First-principles data

Calculations on La2 O2 Sb2 Ti1 Zn1 (P-4m2) with GAM yield a mean atomic volume of 22.3 Å³ per atom.
With r2SCAN, we obtain for C1 Si1 Zr2 (P6_3/mmc) (ε_biax = -0.5% in the (0001) plane) a mean atomic volume of 16.1 Å³ per atom.
Calculations on Re1 S4 Ti1 (R3m) with rev-vdW-DF2 yield a mean atomic volume of 17.9 Å³ per atom.
With r2SCAN, we obtain for Hg5 Mg1 S3 Te3 (P3m1) a mean atomic volume of 30.4 Å³ per atom.
With r2SCAN, we obtain for Ba1 Cr1 Nb1 O6 Sr1 (F-43m) (ferromagnetic) a mean atomic volume of 12.7 Å³ per atom.
Calculations on Al3 Fe1 Rh2 (P4/mmm) with PBEsol yield a mean atomic volume of 12.5 Å³ per atom.
With vdW-DF-C09, we obtain for Cd1 Mo1 Ti2 (P4/mmm) a mean atomic volume of 16.8 Å³ per atom.
Calculations on Fe2YO (Imma) (-0.5% uniaxial strain along [010]) with PBEsol yield a mean atomic volume of 13.9 Å³ per atom.
Calculations on Bi2 Ti3 V1 Zr3 (P-62m) with PET-OMat-S (machine-learned potential) yield a mean atomic volume of 21.1 Å³ per atom.
Calculations on Li3 O4 U1 (P2/c) with SevenNet-l3i5 (machine-learned potential) yield a mean atomic volume of 11.2 Å³ per atom.
Calculations on ordered Mg0.5Cd0.5CN2 (R-3m) with WC yield a mean atomic volume of 12.1 Å³ per atom.
With HSE06, we obtain for Pt3Ge (Imma) a mean atomic volume of 15.2 Å³ per atom.
With r²SCAN+rVV10, we obtain for Ca1 O6 Pb1 Ti2 (P4mm) a mean atomic volume of 12.0 Å³ per atom.
With r2SCAN, we obtain for As1 Ga4 N1 P2 (P3m1) (P3m1-type order, 10% pairs of dissimilar atoms) a mean atomic volume of 18.6 Å³ per atom.
Calculations on Al7 As3 Sb4 (R3) with r2SCAN yield a mean atomic volume of 26.5 Å³ per atom.
With LAK, we obtain for chalcopyrite magnesium silicon nitride (I-42d) (ε_biax = +2.4% in the (001) plane) a mean atomic volume of 10.7 Å³ per atom.
Calculations on Cd1 In2 Zr5 (I4/mmm) with PBEsol yield a mean atomic volume of 21.3 Å³ per atom.
Calculations on Ba1 Ge2 Ni1 (R-3m) with r2SCAN yield a mean atomic volume of 22.0 Å³ per atom.
Calculations on Nb2Co2GaSb (I-42d) with r2SCAN yield a mean atomic volume of 16.3 Å³ per atom.
With MACE-MPA-0 (machine-learned potential), we obtain for Au4 Ga1 Ni1 (Cmmm) a mean atomic volume of 16.4 Å³ per atom.
With HSE06, we obtain for Ag3In2 (C2/m) a mean atomic volume of 21.0 Å³ per atom.
Calculations on Ag1 Au1 Br6 Na8 (Immm) with HSE06 yield a mean atomic volume of 27.7 Å³ per atom.
With PBEsol, we obtain for CsCl-type PdAl (ε_biax = +1.6% in the (001) plane) (remark: doubtful: the k-mesh, or the interpolation on it, may be too coarse) a mean atomic volume of 14.2 Å³ per atom.
With HSE06, we obtain for CsCl-type lead sulfide (under 1.5 GPa pressure) a mean atomic volume of 23.3 Å³ per atom. In experiments on PbS (Fm-3m) at ambient pressure, the volume is 25.86 Å³/atom (120 K, diffraction).
With PBEsol, we obtain for Fe4CoPt3 (P4/mmm) a mean atomic volume of 12.8 Å³ per atom.
Calculations on Cd1 Pb4 Se1 Te4 (Imm2) with SG4 yield a mean atomic volume of 31.6 Å³ per atom.
Calculations on Co1 H6 Na1 Sr1 (F-43m) with optB88-vdW yield a mean atomic volume of 10.5 Å³ per atom.
Calculations on Pt2FeNi (Imm2) with SevenNet-0 (machine-learned potential) yield a mean atomic volume of 13.3 Å³ per atom.
Calculations on P1 Se5 Zr4 (C2/m) (ε_biax = +2.4% in the (001) plane) with PBEsol yield a mean atomic volume of 22.9 Å³ per atom.
Calculations on Au7AgCuSn3 (Imm2) (-2.4% uniaxial strain along [010]) with r2SCAN yield a mean atomic volume of 18.4 Å³ per atom.
With HSE06, we obtain for Ru2 Ta1 Zr1 (P4/mmm) (+2.4% uniaxial strain parallel to [100]) a mean atomic volume of 16.3 Å³ per atom.
With SevenNet-0 (machine-learned potential), we obtain for Pb2RuTaO6 (P4/mmm) a mean atomic volume of 13.3 Å³ per atom.